PBE predicts that Sc2GeHfO7 (space group Cm) (-1% biaxial strain in the (001) plane) has an electron effective mass m* of 1.62 m_e. PET-OMat-S+D3(BJ) (machine-learned potential) gives Ru4Ge3Si (space group #146) a c44 of 71.00 GPa, a ν_VRH of 0.308, a longitudinal acoustic velocity (polycrystalline average) of 5.568 km s⁻¹, a transverse elastic wave velocity in the polycrystal of 2.931 km s⁻¹ and an elastic Debye temperature θD of 406.7 K. SevenNet-l3i5 (machine-learned potential) predicts that Cu2Mn2AsPb (space group P4mm) has a c44 of 16.93 GPa. r2SCAN predicts that rubidium potassium hydride (RbKH2) (space group #123) has a mean atomic volume of 25 A^3/atom. PBE gives magnesium aluminum niobium oxide (Mg4AlNbO8) (space group #82) (+2.25% shear, axes [001] and [100]) an average distance from each atom to its closest neighbor of 1.862 Å, a distance from niobium to the closest atom in its first coordination shell of 1.859 Å and a distance from Nb to its farthest first-shell neighbor of 1.864 Å. PBEsol gives aluminum indium phosphide (Al3InP4) (space group #215) (biaxial ε∥ = +1%, (001) plane) a direction-averaged hole mass mh (harmonic mean) of 0.354 m_e, a strain-induced change in total energy of 1.497 meV atom⁻¹ and a half-trace of the in-plane stress tensor (compression negative) of 1.114 GPa. LAK predicts that a sheet of InScSTe2 (+2% biaxial strain in its plane) (remark: doubtful) has an E_vac − E_CBM of 4.7 eV. WC gives Ru2PtAgAl (space group I4mm) (+3% uniaxial strain along [110]) a mean density of states in a window of roughly ±0.2 eV centred on EF of 1.130 states/eV per atom and a uniaxial stress σ (positive in tension) of 4.869 GPa. HSE06@PBE predicts that indium aluminum oxide (InAlO3) (space group #12) has a calculated E_gap of 4.3 eV. PBEsol predicts that cadmium zinc oxide (CdZn3O4) (space group #215) has a lowest Γ-point phonon frequency excluding acoustic modes (imaginary reported as negative) of 95.43 cm⁻¹. PBE gives lithium cobalt niobium oxide (Li2Co3NbO8) (space group #166) (uniaxial strain ∥ [1-100]: -2%) a unit-cell edge length a of 5.759 Å, a length of lattice vector c of 14.09 Å, a crystallographic density Dx of 4.997 g/cc, an average distance from each atom to its closest neighbor of 1.920 Å, a distance from cobalt to the closest atom in its first coordination shell of 1.915 Å and a distance from Co to its farthest first-shell neighbor of 1.953 Å. PBE+U gives nickel zinc oxide (Ni11Zn2O13) (space group #71) a maximum local spin moment of 1.770 μ_B. PBE+D3(BJ) predicts that Hf2ZrSiSe8 (space group #38) (at 0.5 gigapascals) has a mean atomic volume of 24 A^3/atom. SevenNet-l3i5 (machine-learned potential) gives Sc2GaAlO6 (space group R3) (at 10 GPa) a mean atomic volume of 10 A^3/atom. PBEsol gives SiGe (space group #119) an electron effective mass m* of 0.26 m_e. rev-vdW-DF2 predicts that zirconium monosulfide (space group #129) (biaxial ε∥ = -2.25%, (001) plane) has a mean atomic volume of 18 A^3/atom. When unstrained ZrS (P4/nmm) is measured, the volume is 19.88 Å³/atom (diffraction). PBE predicts that L12 Fe3Ga (space group #221) (spin-unpolarized) has a unit-cell edge length a of 3.575 Å, a crystallographic density Dx of 8.624 g/cc and an average distance from each atom to its closest neighbor of 2.528 Å. As measured, Fe3Ga (Pm-3m) has a = 3.679 Å (diffraction). HSE06 gives Hf3GeO8 (space group #65) a calculated smallest direct gap of 4.224 eV. r2SCAN gives SnSi7C8 (space group #8) (at 9 gigapascals) a unit-cell edge length a of 21.01 Å, a unit-cell edge length b of 3.095 Å, a length of lattice vector c of 5.370 Å, a crystallographic density Dx of 4.048 g/cc, an average distance from each atom to its closest neighbor of 1.869 Å and a distance from tin to the closest atom in its first coordination shell of 2.038 Å. AM05 predicts that lanthanum disilicate (space group #11) has a calculated smallest direct gap of 4.975 eV. HSE06 gives strontium titanium zirconium oxide (Sr2TiZrO6) (space group #123) (same cell size and shape as Ca2TiZrO6) a calculated smallest direct gap of 4.082 eV. PBEsol predicts that ZrMnNi2 (space group Pm) (on the lattice of ZrTiNi2) has an average distance from each atom to its closest neighbor of 2.528 Å and an average distance from the Mn site to its 7 nearest neighbors of 2.609 Å. HSE03 gives hafnium titanium zirconium oxide (HfTiZr2O8) (space group #121) a calculated E_gap of 4.8 eV. r2SCAN predicts that V2MoRu intermetallic (space group #225) (at 1.5 gigapascals) has a calculated E_gap of 0.0 eV.